[r²SCAN] Ca4 O6 Pd1 (R-3c), (0001)-plane biaxial strain: -3.6%, cell clamped out of plane: hole mass (harmonic mean over directions) = 1.785 m_e, energy relative to the unstrained cell = 31.53 meV/atom, mean in-plane stress, positive in tension = -11.57 GPa
[GGA-PBEsol] NiAg (R-3m), +0.5% uniaxial strain along [0001]: volume = 13.6 Å³/atom
[GGA-PBEsol] Co1 O2 Pt1 (R-3m), external pressure of 4.5 GPa: mean Fermi velocity = 6.067 10⁵ m/s, Drude plasma energy (mean over directions) = 4.625 eV, Drude plasma energy (in the basal plane) = 5.662 eV, resistivity times mean free path, ρλ (mean over directions) = 19.32 10⁻¹⁶ Ω m², resistivity times mean free path, ρλ (in the basal plane) = 12.89 10⁻¹⁶ Ω m²
[vdW-DF-cx] HfCo6Ge4Si2 (P-6m2): volume = 12.6 Å³/atom
[WC] Rh1 Te2 (Pnnm): density of states within about 0.2 eV of the Fermi level = 0.734 states/eV per atom
[LDA] F2 Na4 S2 Sr1 (P4/mmm): electron effective mass = 0.46 m_e
[r²SCAN] O4 Ta1 Y1 (P-4m2) (remark: doubtful: it includes the strain energy of another functional's geometry): formation energy = -3.35 eV/atom [observed: O4 Ta1 Y1 (M' monoclinic, P2/c): formation enthalpy -2067 kJ/mol, or -3.571 eV/atom (powder, 298 K, oxide melt solution calorimetry with literature oxide enthalpies)]
[AM05] Cd6 S5 Se1 (P3m1), (10-10) biaxial strain, ε = +1.6%: volume = 26.0 Å³/atom